Calculated properties

[PET-OMat-S (machine-learned potential)] Nb1 O4 Ti1 [P-4m2, tetragonal]: average volume per atom = 10.6 A^3/atom
[LDA] CuAu-ordered GaAlAs2 [P-4m2], +1% uniaxial strain along [001]: average volume per atom = 22.4 A^3/atom
[PET-OMat-S (machine-learned potential)] ordered Mg0.5Zn0.5S0.75Se0.25 [P1, triclinic], Cm ordering, 58% unlike pairs: average volume per atom = 22.5 A^3/atom
[MACE-MPA-0 (machine-learned potential)] B2 Fe1 Ni1 [Amm2, orthorhombic], ε_biax = -0.5% in the (001) plane: average volume per atom = 7.8 A^3/atom
[GGA-PBEsol] GeSi2O6 [C2], -2.4% biaxial strain in the (001) plane: average volume per atom = 12.5 A^3/atom
[rigid-ion Morse (force field)] Fe2 O6 Sr1 Zr1 [P4/mmm, tetragonal], at a pressure of 8 GPa: average volume per atom = 10.7 A^3/atom
[AM05] PbGe [F-43m]: average volume per atom = 32.2 A^3/atom
[GGA-PBEsol] Al2 Ge3 N8 Zn3 [Pm, monoclinic], -1.6% uniaxial deformation along [100]: average volume per atom = 11.4 A^3/atom
[GGA-PBEsol] Al10 Mo1 Nb1 [R-3, rhombohedral], -1% uniaxial deformation along [0001]: average volume per atom = 15.5 A^3/atom
[r²SCAN] tetragonal Pt2Si: average volume per atom = 15.5 A^3/atom; vs experiment: volume = 15.49 Å³/atom (diffraction)
[AM05] ordered Cu3Sn0.5Si0.5 [Pmm2, orthorhombic], +2.4% uniaxial deformation along [010]: average volume per atom = 12.8 A^3/atom
[PET-OMat-S (machine-learned potential)] corundum-type V2O3 [R-3c, rhombohedral], +3% uniaxial deformation along [0001]: average volume per atom = 10.8 A^3/atom; vs experiment: unstrained V2O3 (R-3c): volume = 9.86 Å³/atom (diffraction)
[PET-MAD-S 1.6 (machine-learned potential)] C1 Ge1 Si6 [Cm, monoclinic], ε_biax = -1.2% in the (100) plane: average volume per atom = 17.7 A^3/atom
[LDA] Mo3 S7 Se1 V1 [P3m1, trigonal], ε_biax = -0.5% in the (0001) plane (remark: doubtful): average volume per atom = 16.8 A^3/atom
[LDA] Ge [C2/m, monoclinic], at a pressure of 1.5 GPa: average volume per atom = 17.7 A^3/atom; vs experiment: Ge (Fd-3m) at ambient pressure: volume = 22.64 Å³/atom (298 K, diffraction)
[PET-MAD-S 1.6+D3(BJ) (machine-learned potential)] S1 Sb2 Te2 [R3m, rhombohedral], ε_biax = +0.5% in the (0001) plane: average volume per atom = 29.7 A^3/atom